r2SCAN meta-GGA run on tetragonal RbZnP in P4/nmm, No. 129 finished: enthalpy of formation = -0.49 eV per atom
PET-OMat-S (machine-learned potential) run on tetragonal TiTaSi in P4/nmm, No. 129 finished: enthalpy of formation = -0.50 eV per atom
DFT-LDA run on rhombohedral LiAlO2 (lithium aluminium oxide) in R-3m, No. 166 (remark: doubtful: it includes the strain energy of another functional's geometry) finished: enthalpy of formation = -2.84 eV per atom [experiment: LiAlO2 (P41212): formation enthalpy -1190 kJ/mol, or -3.08 eV/atom (298 K, Kubaschewski's thermochemical tables)]
r2SCAN+SOC run on TiTa2Nb3 in P4/mmm finished: enthalpy of formation = 0.04 eV per atom